Simulation summary

MACE-MPA-0 (machine-learned potential) predicts that CuInSSe [I2_12_12_1] (biaxially strained by -4.5% in the (001) plane) has an energy relative to the unstrained cell of 17.95 meV/atom and a mean in-plane stress, positive in tension of -2.770 GPa.
r2SCAN meta-GGA predicts that B2 NiSi [Pm-3m] has a bulk modulus of 200 GPa. Experimentally, NiSi (Pnma) has a bulk modulus of 165 GPa (powder, 300 K, synchrotron X-ray diffraction in a diamond anvil cell).
GFN1-xTB (tight binding) gives Ti [Im-3m] an energy relative to the fcc structure of 147.9 meV/atom.
GGA-PBE predicts that Mn2Ni2N [Cmmm] (remark: doubtful) has a spin polarisation near the Fermi level of -25.75 %.
GGA-PBEsol gives Cs4NaLiSb2Cl12 [I4/mmm] ([001] axis strained uniaxially by -1%) an energy relative to the unstrained cell of 0.513 meV/atom and a uniaxial stress, positive in tension of -0.550 GPa.
PET-OMat-S (machine-learned potential) gives antiperovskite Sc3InN a lowest optical phonon at the zone centre (negative if imaginary) of 146.6 cm⁻¹.
PBE+U gives Rb2Ni3ZrF12 [R-3m] a largest spin moment on one atom of 1.840 μB.
HSE06@PBE gives YTaO4 [C2/m] a computed smallest direct gap of 6.210 eV. Experiment gives YTaO4 (C2/c) an optical gap of 5.0 eV (single crystal, absorption edge from Tauc plots of polarized transmittance).
PET-OMat-S (machine-learned potential) gives NbMnN [I41md] (remark: doubtful: it relaxed to a cell whose proportions differ from the given one's by over 8%) a volume of 13 Å³ per atom.
PBE+D3(BJ) predicts that CuPt-ordered Ga0.5Al0.5As ([1-100] axis strained uniaxially by +3%) has a computed band gap of 0.6 eV.
GGA-PBEsol gives Y3InN4 [Pm-3m] an energy of formation of -1.3 eV per atom.
PET-MAD-S 1.6 (machine-learned potential) gives Hg3Cd4SeTe6 [Cm] a bulk modulus of 39 GPa.